delafossite ScCuO2 in R-3m, shear strain of +2.25% between the [11-20] and [1-100] directions | PBEsol (remark: doubtful) | electron band mass 0.65 mₑ
Ga3AlAs4 in Pm, +2% biaxial strain in the (001) plane, other dimensions held | PBEsol | avg. in-plane stress (+ = tension) 3.235 GPa
Y5Sb3 (yttrium antimonide) in P63/mcm, uniaxial strain ∥ [1-100]: +2% | WC | average DOS within approximately ±0.4 eV of the Fermi level 0.770 states/eV per atom
Ruddlesden-Popper barium orthostannate in I4/mmm, (110)-plane biaxial strain: -3% | PBEsol (remark: without LO-TO splitting) | highest optical phonon frequency at Γ 629 cm⁻¹
FePtNi2 intermetallic in Pmm2 | MACE-MPA-0 (machine-learned potential) | average volume per atom 12.5 Å³ per atom
Ge9Si7 in P3m1, (10-10)-plane biaxial strain: +1% | PBE | strain energy per atom 2.068 meV/atom | avg. in-plane stress (+ = tension) 1.603 GPa
Hf3Nb4C3N4 in Cm | SevenNet-l3i5 (machine-learned potential) | average volume per atom 11.6 Å³ per atom
InGaN2 (indium gallium nitride) in P3m1, uniaxial strain ∥ [0001]: +0.5% | HSE06@PBE | theoretical electronic band gap 1.24 eV [lab value: In0.5Ga0.5N (alloy, wurtzite, P63mc): band gap = 1.75 eV (film, 295 K, optical absorption)]
ZrSi5N8 in R-3m | GFN1-xTB (tight binding) | K_0 227 GPa
CaTiO3 (calcium titanate) in Pm-3m, at the lattice parameters of PbTiO3 | r2SCAN (remark: doubtful) | hole effective mass (harmonic mean over directions) 1.210 mₑ
Pd3Nb2Se8 (palladium niobium selenide) in Pbam, (001)-plane biaxial strain: +2% | r2SCAN | distance from selenium to the furthest atom in its first coordination sphere 2.692 Å | out-of-plane strain normal to (001) -0.316 %
RbKMnF4 (rubidium potassium manganese fluoride) in I4mm | CHGNet 0.3.0+D3(BJ) (machine-learned potential) | single-crystal elastic constant C44 9.46 GPa | ν_VRH 0.337 | isotropic aggregate V_P 4.305 km s⁻¹ | polycrystalline transverse sound velocity 2.133 km s⁻¹ | Debye temperature from elastic wave velocities 274.9 K